DFT results

Compound & Symmetry & System & observed & Functional & Remark & Result \\
\hline
beta′-AgZn & Pm-3m & - & - & PBE+D3(BJ) & - & bulk modulus B 111 GPa \\
In2GaAlO6 & Cm & +6.75% shear strain between [001] and [010] & - & HSE06@PBE & - & calculated direct band gap 3.477 eV \\
GeSi2 & C2/m & (001)-plane biaxial strain: +1.5% & - & Tersoff (force field) & - & volume 21.2 A^3/atom \\
ordered In0.5Al0.5Bi & R3m & (0001)-plane biaxial strain: +0.8% & - & DFT-PBEsol & doubtful & DOS within ~0.2 eV of EF 0.044 states/eV per atom \\
NaCl-type SeSr & - & - & - & DFT-PBEsol & - & electron effective mass m* 0.37 m0 \\
1T-HfS2 & P-3m1 & - & highest zone-centre phonon 337.4 cm⁻¹ (1T, single crystal, 300 K, Raman scattering) & PET-OMAD-S+D3(BJ) (machine-learned potential) & without LO-TO splitting & highest Γ-point phonon frequency 337 cm-1 \\
CdO3Zn2 & P3m1 & - & - & DFT (LDA) & - & volume 12.8 A^3/atom \\
GeBi2Te4 & - & sheet, +0.5% biaxial strain in its plane & - & DFT-PBEsol & - & ΔE vs. the undeformed cell 0.255 meV/atom; average in-plane stress (tensile positive) 0.535 N/m \\
ordered ZrS1.75Se0.25 & R3m & - & - & SevenNet-l3i5 (machine-learned potential) & - & ΔHf -1.49 eV per atom \\
ordered In0.5Al0.5P & P-4m2 & - & In0.5Al0.5P (zincblende random alloy, F-43m): smallest direct gap 2.6 eV (film, low-temperature optical absorption) & rSCAN & - & calculated direct band gap 2.116 eV \\
baddeleyite O2Ti & - & under 7.5 GPa pressure & O2Ti (anatase, I41/amd) at ambient pressure: smallest direct gap 3.5 eV & GLLB-SC & - & calculated direct band gap 4.236 eV \\
CaCu5-type Cu5Y & - & (0001)-plane biaxial strain: -1% & - & DFT-PBEsol & - & ΔE vs. the undeformed cell 2.108 meV/atom; average in-plane normal stress (+ tensile, − compressive) -2.021 GPa \\
As2CCa2Sc2 & P-6m2 & +2.4% uniaxial deformation along [0001] & - & DFT (r2SCAN) & - & ΔE vs. the undeformed cell 4.774 meV/atom; uniaxial stress (+ tensile, − compressive) 2.643 GPa \\
PbGe7 & Pmm2 & - & - & DFT-PBE & - & DOS within ~0.2 eV of EF 0.091 states/eV per atom \\
Bi3Br3Ga & Pm-3m & - & - & SCAN & - & calculated band gap 0.00 eV \\
NaLiAl2O4 & C2/m & +3.6% shear strain between [001] and [010] & - & GW (G₀W₀@PBEsol) & - & calculated direct band gap 8.322 eV \\
TaRhCo2 & P4/mmm & - & - & DFT-PBEsol & - & Debye temperature from elastic wave velocities 483.4 K \\
CGeO4 & F-43m & - & - & GW (G₀W₀@PBE) & - & calculated band gap 6.84 eV \\
ScZnAlO4 & R3m & -1% biaxial strain in the (0001) plane & - & DFT-PBEsol & - & ΔE vs. the undeformed cell 2.131 meV/atom; average in-plane normal stress (+ tensile, − compressive) -3.258 GPa \\
CoPdSi & P-62m & - & - & DFT (LDA) & - & mass per unit volume 8.998 g/cm³; mean nearest-neighbour (NN) spacing 2.302 Å; unit-cell edge length a 5.879 Å; lattice constant c 3.578 Å; average distance from the Co site to its 4 nearest neighbors 2.280 Å \\
InAl2N3 & Cm & - & - & DFT-PBE & - & calculated direct band gap 1.764 eV \\
BrMoTe4 & - & ultrathin sheet, ΔL/L0 = +2% along the in-plane direction orthogonal to a shortest lattice vector, other dimensions clamped & - & DFT (r2SCAN) & - & ionization potential 5.24 eV \\
ordered Ge1.5Si0.5C & P63/mmc & - & - & PET-OMAD-S (machine-learned potential) & - & bulk modulus B 99 GPa \\
GeSSe & - & ultrathin sheet & - & DFT-PBEsol & - & mean nearest-neighbour (NN) spacing 2.465 Å; distance between the outermost atomic planes 2.893 Å; unit-cell edge length a 3.485 Å; average distance from the Ge site to its 6 nearest neighbors 2.479 Å \\
Ba2F6OTi & Cc & ε = +3% along [010], all other strain components zero & - & DFT-PBEsol & - & mean nearest-neighbour (NN) spacing 2.172 Å; shortest bond length from Ti to its first coordination sphere 1.745 Å; first-shell Ti bond distance (max.) 2.048 Å \\
Ba2LaO6Ta & C2/m & - & - & DFT-PBEsol & - & volume 15.8 A^3/atom \\
Y3InN4 & Cmmm & - & - & HSE06@PBE & - & calculated direct band gap 2.050 eV \\
rutile F2Ni & - & - & a = 4.651, c = 3.084 Å (tetragonal), density 4.7 g/cm³ (298 K) & DFT-PBEsol & - & unit-cell edge length a 4.629 Å; lattice constant c 3.040 Å; mass per unit volume 4.930 g/cm³; mean nearest-neighbour (NN) spacing 1.981 Å \\
NbO8Sc2Ta & P2 & strained +2.25% in shear between [010] and [100] & - & DFT-PBE & - & electron effective mass m* 2.09 m0 \\
Cu2La & P6/mmm & - & - & PBE+SOC & - & DOS within ~0.2 eV of EF 0.613 states/eV per atom; average electron speed at the Fermi level 5.354 10⁵ m/s \\
WSSe & R3m & - & - & rVV10 & - & ΔHf -0.67 eV per atom \\
beta-Ti & - & under 2 GPa pressure & Ti (Im-3m) at ambient pressure: volume 17.68 Å³/atom (298 K, diffraction) & EAM (force field) & - & volume 17.5 A^3/atom \\